First-principles data

With r²SCAN, we obtain for WBe8Ge4Si3P16 [I-4, no. 82] an energy of formation of -0.3 eV per atom.
Calculations on a Ta2Mn3Ir(0001) slab [R-3m, no. 166] with r²SCAN yield a surface energy of 2.5 J/m².
With the study of doping limits (r2SCAN+rVV10, against HSE06's band edges), we obtain for samarium(III) telluride [Immm, no. 71] a p-type doping limit above the valence-band top of 0.62 eV, a n-type doping limit below the conduction-band bottom of -0.66 eV and a higher doping limit of 0.62 eV.
Calculations on a Cu16Zn8Ge8OS31(111) slab [Cm, no. 8] with r²SCAN yield a surface energy of 0.6 J/m².
With r²SCAN, we obtain for a V6CoPd(111) slab [Pm-3, no. 200] a work function of 4.0 eV.
With r²SCAN, we obtain for MgSi23 [Pm-3n, no. 223] an energy of formation of 0.1 eV per atom.
Calculations on Li2VO3 [Cmcm] with r2SCAN+U (remark: the magnetic order is undecided) yield a net moment of 0.0 μB per atom.
With r²SCAN, we obtain for Ga2V3O8 [Cmce, no. 64] a largest atomic moment of 1.23 μB, a magnetisation of 0.00 T and a lead of parallel spins over the best other order of -30 meV per magnetic atom.
With r2SCAN+U, we obtain for Bi2FeGaO6 [R3, no. 146] an energy of formation of -1.6 eV per atom.
Calculations on Cu3Au-type Ni3In with PBEsol yield a net moment of 0.2 μB per atom.
With r2SCAN+U, we obtain for La3Mn2Sb3O14 [R-3m] a bulk modulus of 163 GPa.
Calculations on Cu on Cd's site in Cd4TeSe3 [Pmm2] with the study of a defect (r2SCAN+rVV10, along one configuration coordinate) yield a width of the defect's emission band at half its height, at 300 K of 0.20 eV.
With the study of adsorption in HSE06 (starting from r2SCAN's structures), we obtain for the (103) surface of Ba2Zn3Ge5 [P-4m2] (remark: on one of two sides that nearly tie) an adsorption energy of H by HSE06 of -0.20 eV.
With the study of adsorption in HSE06 (starting from r2SCAN's structures), we obtain for a SrGaN(110) slab [P4/nmm, no. 129] an adsorption energy of H by HSE06 of -1.03 eV.
Calculations on a titanium diberyllide(11-22) slab [P6/mmm, no. 191] with r2SCAN+rVV10 yield a work function of 4.3 eV.
Calculations on a L10 PtCd(201) slab with r²SCAN yield a work function of 4.3 eV.
Calculations on an ordered BeSn0.5Si0.5As2(100) slab [I-4, no. 82] with RPA, on RPBE's structures yield an adsorption energy of CO in the RPA of -0.71 eV.
When La2Co3 (Cmce) is measured, the ordered moment is 0.35 μB (powder, for Co, neutron diffraction). Calculations on La2Co3 [Cmce, no. 64] with r²SCAN yield a largest atomic moment of 1.64 μB, a magnetisation of 0.00 T, a size of the spin polarisation at Fermi level of 0.00 % and a lead of parallel spins over the best other order of -33 meV per magnetic atom.
With r2SCAN+rVV10, we obtain for a Ca3SiBr2(001) slab [Immm, no. 71] an ionization potential of 2.4 eV.
Calculations on a cryolite-type Na3CuF6(11-3) slab [P21/c, no. 14] with r2SCAN+U+rVV10 yield a surface energy of 0.7 J/m².
In experiments on ZnSe (F-43m), the volume is 22.76 Å³/atom (diffraction). With HSE06+D3, we obtain for zinc-blende ZnSe [F-43m] a volume of 22 Å³ per atom.
With r²SCAN, we obtain for Gd3ScMo6O24 [P1, no. 1] a shear modulus of 33 GPa and a Young's modulus of 84 GPa.
Calculations on Se in dilute solid solution in Ti2SiN [P63/mmc, no. 194] with r²SCAN yield a heat of solution of Se on N's site of 2.51 eV, a heat of solution of Se on N's site at saturation of 4.00 eV and a change of volume by one atom of Se on N's site of 16.7 Å³.
With the study of adsorption in HSE06 (starting from r2SCAN's structures), we obtain for a Mg2Ga(11-22) slab [P-62c, no. 190] an adsorption energy of Cl by HSE06 of -2.20 eV.